Computed values

AuC2N3 (#63), +2.4% biaxial strain in the (001) plane
functional: HSE06+D3
calculated band gap: 3.80 eV

HfGeO4 (#88), -1.2% uniaxial strain along [100]
functional: DFT-PBEsol
energy relative to the unstrained cell: 1.464 meV/atom
uniaxial stress, positive in tension: -3.781 GPa

InGa5As6 (#157), -1.5% uniaxial strain along [11-20]
functional: DFT-r2SCAN
calculated band gap: 0.66 eV

Cu3SbS4 (#215), +1.2% uniaxial strain along [111]
functional: v2-sregTM
density of states within about 0.2 eV of the Fermi level: 0.256 states/eV per atom

Mg4Zn2S4TeSe (#8)
functional: DFT-PBEsol
volume: 23.4 Å³ per atom

VRu2Cd (#225), at 10 GPa
functional: DFT-HSE06
remark: without LO-TO splitting
top optical phonon: 249 cm⁻¹

Pt4P3N5 (#146)
functional: MACE-MPA-0 (machine-learned potential)
energy of formation: 0.08 eV per atom

TaRu2Al3 (#99)
functional: MACE-MPA-0 (machine-learned potential)
remark: without LO-TO splitting
top optical phonon: 381 cm⁻¹

Ta3Ir5 (Amm2), at 6 GPa
functional: DFT-PBEsol
volume: 14.9 Å³ per atom

CsLi2CeCl6 (#148)
functional: DFT-PBEsol
volume: 31.3 Å³ per atom

B1 CdS, +0.5% uniaxial strain along [111]
functional: MACE-MPA-0 (machine-learned potential)
volume: 20.9 Å³ per atom
expt.: unstrained CdS (F-43m): volume = 24.81 Å³/atom (diffraction)

AgAuSn (#107)
functional: AM05
density of states within about 0.2 eV of the Fermi level: 0.257 states/eV per atom
mean Fermi velocity: 11.05 10⁵ m/s
energy relative to the F-43m structure: -72.52 meV/atom

NbSe2H (R3m), on the lattice of NbS2H
functional: HSE06+D3(BJ)
calculated smallest direct gap: 2.030 eV

Cd4HgTe5 (#119)
functional: Stillinger-Weber (force field)
lowest optical phonon at the zone centre (negative if imaginary): 36.20 cm⁻¹

BaScAgTe3 (#63)
functional: DFT-PBEsol
shear modulus (Hill average): 22.55 GPa
Young's modulus (Hill average): 57.49 GPa
highest zone-centre vibration of the computed cell: 201.9 cm⁻¹
Poisson's ratio (Hill average): 0.275
longitudinal speed of sound in a polycrystal: 3.377 km/s
transverse speed of sound in a polycrystal: 1.882 km/s

Ag2ZnPbS4 (#82)
functional: DFT-r2SCAN
energy of formation: -0.39 eV per atom